- KSbS2 (Cc, No. 9): HSE06+D3 magnetic moment per atom 0.0 μB/atom
- GdOs3B2 (P6/mmm): r2SCAN bulk modulus B_0 270 GPa
- BaMnSn (P4/nmm, No. 129): r2SCAN shear modulus 23 GPa, Young's modulus 56 GPa
- Cs3Pb3Bi (P-1): HSE06 calculated bandgap energy 1.1 eV
- Cs4SrMnS4 (I222, No. 23): PBE volumetric mass density 3.57 g/cm3, formation energy ΔE_cp relative to the most competing phases 65 meV atom⁻¹, atomisation energy per atom 3.25 eV atom⁻¹
- Fe3Te (Pmmn, No. 59): r²SCAN+rVV10 volumetric mass density 7.23 g/cm3, formation energy ΔE_cp relative to the most competing phases 59 meV atom⁻¹, atomisation energy per atom 4.31 eV atom⁻¹, Fermi-level density of states 0.48 per eV per atom
- Ba2ZrSnO6 (Fm-3m, No. 225), no spin: r2SCAN calculated minimum direct band gap 4.84 eV; vs expt.: BaZr0.5Sn0.5O3 (alloy, Pm-3m): band gap = 4.2 eV (UV-vis diffuse reflectance at room temperature)
- Tl2NiMnCl6 (P4/mmm): PBE+U average volume per atom 25 A^3/atom